Simulation summary

When FeAu2Rh [I-4m2] (at 4 GPa) is calculated with SevenNet-l3i5 (machine-learned potential), the volume is 16 Å³ per atom.
We ran rVV10 on rock-salt InSe and found that its volume is 27 Å³ per atom.
When YRh2Zn3 [P6/mmm] is calculated with r2SCAN+rVV10, the volume is 16 Å³ per atom.
We ran DFT-LDA on GaAlAsSb [Pmc21] and found that its volume is 25 Å³ per atom.
When Ni1 Pt1 V10 [No. 2] is calculated with HSE12, the volume is 13 Å³ per atom.
When Ni3 Pd2 Sn2 [No. 166] is calculated with DFT (PBEsol), the volume is 14 Å³ per atom.
When Rb2 Se4 Ta1 Tl1 [No. 121] is calculated with rev-vdW-DF2, the volume is 34 Å³ per atom.
When Mo1 O4 Sr1 [No. 141] is calculated with r2SCAN+rVV10, the volume is 17 Å³ per atom. Experiment gives Mo1 O4 Sr1 (I41/a) a volume of 14.71 Å³/atom (diffraction).
When ZrNi5 [Cmmm] (+1.6% uniaxial strain along [010]) is calculated with DFT-LDA, the volume is 12 Å³ per atom.
We ran DFT-LDA on Ta1 W3 [No. 71] and found that its volume is 16 Å³ per atom.
When HfTiTaN3 [I4mm] is calculated with SG4, the volume is 10 Å³ per atom.
When ordered In0.5Al0.5Se [No. 15] is calculated with r2SCAN+rVV10, the volume is 26 Å³ per atom.
When TiW3 [P2/m] is calculated with r2SCAN+D3(BJ)-ATM, the volume is 16 Å³ per atom.
We ran DFT (PBEsol) on Hf2CoCuGe2 [P3m1] and found that its volume is 15 Å³ per atom.
We ran HSE06 hybrid DFT on Al1 As2 B4 P3 [No. 160] (at 6 gigapascals) and found that its volume is 13 Å³ per atom.
We ran PET-OMAD-S (machine-learned potential) on Al1 As1 B1 Sb1 [No. 160] and found that its volume is 20 Å³ per atom.